* Hf2Si (dihafnium silicide) (I4/mcm, tetragonal), uniaxially strained by -2% along [110]: r²SCAN N(E) within ~0.2 eV of EF 0.366 states/eV per atom, elastic strain energy 5.866 meV/atom, σ_uniaxial (tensile > 0) -5.052 GPa
* NbFeCoSi (F-43m): RPA@PBEsol (remark: doubtful: it includes the strain energy of another functional's geometry) E_f -0.3 eV atom⁻¹
* LiSb3O4Cl2 (Amm2, orthorhombic), +3% (100) biaxial strain, out-of-plane dimension fixed: PBE0 softest optical mode frequency at q = 0 (negative if unstable) 39.74 cm⁻¹
* zinc-blende SiGe, uniaxially strained by +0.5% along [110]: GFN1-xTB (tight binding) theoretical bandgap 0.3 eV; vs experiment: Si0.5Ge0.5 (alloy, amorphous): optical gap 1.45 eV (film, hydrogenated a-Si,Ge:H, about 50 at.% Ge, glow discharge, Tauc plot)
* CsCuSe (Cmcm, orthorhombic): r²SCAN largest Se–ligand distance in the first coordination shell 2.268 Å
* Ni6Ge2Si (P-6, hexagonal): GGA-PBEsol bulk modulus K 200 GPa
* FeCN2 (iron cyanamide) (R-3m, rhombohedral): GGA-PBEsol atomic volume 10 Å³ per atom; vs experiment: FeCN2 (P63/mmc): volume 10.87 Å³/atom (293 K, diffraction)
* YScPdCu (Amm2, orthorhombic): optB88-vdW (remark: doubtful: it includes the strain energy of another functional's geometry) E_f -0.6 eV atom⁻¹
* β-beryllium monoxide, uniaxially strained by -1% along [001]: PET-MAD-S 1.6 (machine-learned potential) elastic strain energy 0.998 meV/atom, σ_uniaxial (tensile > 0) -4.457 GPa
* TaCoIrAl (Pmmm, orthorhombic): GGA-PBEsol N(E) within ~0.2 eV of EF 0.734 states/eV per atom, average Fermi velocity 3.525 10⁵ m/s, DOS spin polarization near EF 22.37 %, largest on-site spin moment 0.510 μB
* Co2HfGa (P4/mmm, tetragonal), -1.5% (001) biaxial strain: r²SCAN N(E) within ~0.2 eV of EF 0.480 states/eV per atom, average Fermi velocity 3.859 10⁵ m/s, elastic strain energy 4.150 meV/atom, average in-plane stress (tensile positive) -3.846 GPa
* TlInSe2 (thallium indium selenide) (R3m, rhombohedral): HSE theoretical bandgap 0.9 eV; vs experiment: TlInSe2 (I4/mcm): band gap 1.21 eV (single crystal, indirect)